Simulation summary

HSEsol gives eta-TiNi₃ a shear modulus (isotropic average) of 116 GPa, an E_iso of 299 GPa, an isotropic Poisson ratio ν of 0.286, a second-order elastic constant C11 of 402 GPa, a second-order elastic constant C12 of 155 GPa and a second-order elastic constant C13 of 138 GPa.
r²SCAN gives rhombohedral B₄C (R3̄m) a second-order elastic constant C33 of 547 GPa, a second-order elastic constant C44 of 155 GPa and a second-order elastic constant C66 of 205 GPa.
rev-vdW-DF2 gives Bi₂MnTe₄ (R3̄m) a second-order elastic constant C33 of 40.6 GPa, a second-order elastic constant C44 of 23.3 GPa and a second-order elastic constant C66 of 21.9 GPa.
HSE06+D3 predicts that ZnCr₂O₄ (Fd3̄m) has an atomic volume of 10.1 Å³ per atom. As measured, it has a volume of 10.32 Å³/atom (298 K, diffraction).